We ran PET-MAD-S 1.6 (machine-learned potential) on a sheet of Ga2TeSe and found that its average in-plane Young's modulus of the sheet is 63.08 N/m. As measured, PdTe2 (P-3m1) at ambient pressure has a volume of 23.90 Å³/atom (113 K, diffraction). When palladium ditelluride (Pa-3, no. 205) (under 4 GPa pressure) is calculated with PBEsol, the V/N is 23 Å³ per atom. We ran PBE on ScTlS2 (P63/mmc, no. 194) (+2.4% equibiaxial strain in (10-10), other strain components zero) (remark: without LO-TO splitting) and found that its highest optical phonon frequency at Γ is 338 cm⁻¹. We ran revPBE on MnFe2Ni (P4/mmm) (remark: doubtful) and found that its N(E) within ~0.2 eV of E_F is 0.968 states/eV per atom, its average electron speed at the Fermi level is 3.317 10⁵ m/s, its degree of spin polarisation around E_F is 13.52 % and its largest atomic spin magnetic moment is 1.728 μB. When VCo3Si4 (R3, no. 146) is calculated with optB88-vdW, the N(E) within ~0.2 eV of E_F is 0.901 states/eV per atom. We ran PBE on murdochite-type Ni6MnO8 (Fm-3m, no. 225) (uniaxial [110] strain of -1%) (remark: not the ground state) and found that its density ρ is 6.028 g/cc, its mean NN distance is 2.009 angstrom, its minimum distance from Ni to its nearest neighbors is 2.090 angstrom, its longest center-to-vertex distance in the Ni coordination polyhedron is 2.116 angstrom and its avg. transverse strain ε_T is 0.347 %. When HfZr2TiS8 (Amm2) is calculated with PBEsol, the computed E_g (direct) is 1.087 eV. We ran HSEsol on Ag2GaAlS4 (C2) and found that its computed energy gap is 2.4 eV. When CoPtAl2 (P2/m) is calculated with LDA, the N(E) within ~0.4 eV of E_F is 0.431 states/eV per atom. When rock-salt zirconium mononitride (Fm-3m, no. 225) ((001) plane strained biaxially by +3%) is calculated with PET-MAD-S 1.6 (machine-learned potential) (remark: without LO-TO splitting), the highest optical phonon frequency at Γ is 495 cm⁻¹. We ran MACE-MPA-0 (machine-learned potential) on InSn (C2/m, no. 12) (remark: doubtful) and found that its formation energy per atom is 0.0 eV atom⁻¹. We ran PBE on CuScF4 (R-3m, no. 166) and found that its density ρ is 4.165 g/cc, its mean NN distance is 2.147 angstrom, its lattice parameter a is 3.730 angstrom, its unit-cell parameter c is 18.31 angstrom and its avg. NN distance at the Sc site (8 neighbors) is 2.161 angstrom. We ran MACE-MPA-0 (machine-learned potential) on SnPbGe2 (P-4m2, no. 115) (remark: without LO-TO splitting) and found that its highest optical phonon frequency at Γ is 175 cm⁻¹. When Zn3S2Se (Cc, no. 9) (uniaxial [100] strain of -2.4%) is calculated with LDA, the lattice parameter a is 6.422 angstrom, the lattice constant b is 11.52 angstrom, the unit-cell parameter c is 6.555 angstrom, the density ρ is 4.888 g/cc, the mean NN distance is 2.297 angstrom and the minimum distance from Zn to its nearest neighbors is 2.272 angstrom. We ran PBE on V4S7Se (R3m) (on the lattice of Hf4S7Se) and found that its net spin moment is 0.3 μ_B/atom. When Co2PdMn (P21/m, no. 11) is calculated with MACE-MPA-0 (machine-learned potential) (remark: without LO-TO splitting), the highest optical phonon frequency at Γ is 225 cm⁻¹.